Simulation summary

WMo2N3 in Cm | DFT-PBEsol | DOS within ~0.4 eV of E_F: 0.452 states/eV per atom | total energy minus that of the C2/m configuration in which 33% of pairs are unlike: -0.335 meV/atom
tetragonal Tl₂SbBi in P4/mmm | DFT-PBEsol | DOS within ~0.2 eV of E_F: 0.493 states/eV per atom | Fermi velocity averaged over the Fermi surface: 6.479 10⁵ m/s
orthorhombic Ni₂GaBi in Pmn2₁ | DFT-PBE | average volume per atom: 16.3 Å^3/atom
rhombohedral ScGaO₃ in R3c, at 7.5 GPa | DFT-PBE | calculated E_g: 4.07 eV
trigonal TiSiC₂ in P3m1 | PET-MAD-S 1.6 (machine-learned potential) | enthalpy of formation: -0.28 eV atom⁻¹
tetragonal BaTiO3 in P4mm | DFT (LDA) | enthalpy of formation: -3.52 eV atom⁻¹ [experiment: formation enthalpy -1659.8 kJ/mol (298 K)]
orthorhombic ordered W₀.₂₅Mo₀.₇₅S₂ in Imm2 | rev-vdW-DF2 (remark: doubtful) | conduction-band effective mass: 0.61 m0
monoclinic IrPtSi₂ in P2₁/m, -1% biaxial strain in the (010) plane | DFT-PBE | average volume per atom: 14.8 Å^3/atom
rhombohedral NiPt in R3̄m, +1.2% uniaxial strain along [0001] | DFT-PBEsol | average volume per atom: 13.1 Å^3/atom
orthorhombic CsPbI₂Br in Pmmm, started as P21/m | revPBE+D3(BJ) | enthalpy of formation: -1.61 eV atom⁻¹
orthorhombic AlCoPtNi in Pmmm, -2% uniaxial strain along [001] | DFT-PBEsol | average volume per atom: 12.2 Å^3/atom
rhombohedral ordered In₀.₄Ga₀.₂Al₀.₄N in R3m | PET-OMat-S (machine-learned potential) | average volume per atom: 12.9 Å^3/atom
rhombohedral BiSbTe₃ in R3m, +1.5% uniaxial strain along [1-100] | PBE+D3(BJ) | a-axis lattice constant: 4.367 Å | unit-cell edge length c: 29.78 Å | crystallographic density D_x: 7.295 g/cm³ | ⟨d_NN⟩: 3.060 Å | shortest Te–neighbor distance in the first coordination shell: 3.009 Å | d_max from Te to its first coordination shell: 3.235 Å
trigonal ordered Cd₀.₅Zn₀.₅Te in P3m1 | Stillinger-Weber (force field) | c44: 16.62 GPa | Voigt-Reuss-Hill Poisson ratio ν_VRH: 0.315 | polycrystalline longitudinal sound velocity: 3.614 km/s | aggregate shear-wave velocity V_S: 1.877 km/s | Debye temperature derived from elastic moduli: 199.0 K
rhombohedral GaAlO₃ in R3̄ | DFT-PBEsol | crystallographic density D_x: 5.258 g/cm³ | ⟨d_NN⟩: 1.884 Å | a-axis lattice constant: 4.886 Å | unit-cell edge length c: 13.26 Å | ⟨d_NN⟩ (Al site, 6-fold coordination): 1.918 Å
hexagonal BaTiS3 in P63/mmc, at 3 GPa | DFT-PBE | average volume per atom: 21.9 Å^3/atom [experiment: BaTiS3 (P63/mmc) at ambient pressure: volume 22.92 Å³/atom (diffraction)]